DFT results

[PET-OMat-S (machine-learned potential)] orthorhombic Ge₂Si₅C (Pmm2, No. 25): cell volume per atom = 18.3 Å³ per atom
[PET-MAD-S 1.6+D3(BJ) (machine-learned potential)] monoclinic cesium zinc arsenide (CsZnAs) (C2/m, No. 12), under 2 GPa pressure: cell volume per atom = 29.3 Å³ per atom
[DFT-LDA] tetragonal indium aluminum gallium selenide (In₂AlGaSe₄) (I4̄2m, No. 121): cell volume per atom = 23.9 Å³ per atom
[r²SCAN+rVV10] orthorhombic GeSe (Cmcm, No. 63): cell volume per atom = 26.2 Å³ per atom; vs experiment: GeSe (Pnma): volume 22.91 Å³/atom (diffraction)
[BEEF-vdW] monoclinic sodium lithium strontium sulfide (NaLi₃Sr₂S₄) (Cm, No. 8): cell volume per atom = 22.0 Å³ per atom
[PET-OMAD-S (machine-learned potential)] tetragonal Mg₂SnSiN₄ (I4̄2m, No. 121), under 20 GPa pressure: cell volume per atom = 10.9 Å³ per atom
[r²SCAN-L] trigonal TiNbCN (P3̄m1, No. 164): cell volume per atom = 10.8 Å³ per atom
[HISS] tetragonal AuIn₃As₂Te₂ (P4̄m2, No. 115): cell volume per atom = 30.2 Å³ per atom
[r²SCAN+D3(BJ)] rhombohedral CaSb₂S₄ (R3̄m, No. 166): cell volume per atom = 24.0 Å³ per atom
[EAM (force field)] tetragonal intermetallic TaPt₈ (I4/mmm, No. 139), uniaxial [100] strain of -0.8%: cell volume per atom = 15.3 Å³ per atom
[r²SCAN+D3(BJ)] rhombohedral yttrium lutetium aluminum oxide (Y₂LuAlO₆) (R3̄, No. 148): cell volume per atom = 12.0 Å³ per atom
[DFT (PBEsol)] tetragonal manganese aluminum silicide (Mn₂AlSi) (P4/mmm, No. 123): cell volume per atom = 11.5 Å³ per atom
[DFT (PBEsol)] orthorhombic molybdenum phosphide (MoP₂) (Cmc2₁, No. 36): cell volume per atom = 14.4 Å³ per atom
[DFT (PBEsol)] tetragonal lithium silver iodide (LiAg₃I₄) (I4̄2m, No. 121), under biaxial strain of +1% in the (001) plane: cell volume per atom = 33.2 Å³ per atom
[GFN1-xTB (tight binding)] orthorhombic indium gallium phosphide (InGa₂P₃) (C222, No. 21): cell volume per atom = 23.4 Å³ per atom
[PET-MAD-S 1.6 (machine-learned potential)] BAl4As4Sb (I-4m2): cell volume per atom = 22.2 Å³ per atom
[r²SCAN+rVV10] monoclinic Pb₅SnS₂Te₄ (Pm, No. 6), under biaxial strain of -3.6% in the (100) plane: cell volume per atom = 30.2 Å³ per atom
[rev-vdW-DF2] rhombohedral As₂O₃ (R3m, No. 160) (remark: doubtful: it relaxed to a cell whose proportions differ from the given one's by over 8%): cell volume per atom = 17.8 Å³ per atom; vs experiment: As2O3 (P21/c): volume 15.41 Å³/atom (diffraction)
[DFT (PBEsol)] rhombohedral intermetallic ZnGa (R3̄m, No. 166): cell volume per atom = 15.9 Å³ per atom
[DFT (PBEsol)] tetragonal La₂GaNiB₂N₂ (P4̄m2, No. 115): cell volume per atom = 13.3 Å³ per atom
[mBEEF] rhombohedral intermetallic Au₃Al (R3̄m, No. 166): cell volume per atom = 16.8 Å³ per atom
[r2SCAN meta-GGA] RbMgSbI6 (P312): cell volume per atom = 46.3 Å³ per atom
[rSCAN] tetragonal intermetallic Hf₂MoIn (P4/mmm, No. 123): cell volume per atom = 19.9 Å³ per atom
[AM05] cubic CsRbNaAlH₆ (F4̄3m, No. 216), under biaxial strain of -0.5% in the (001) plane: cell volume per atom = 14.9 Å³ per atom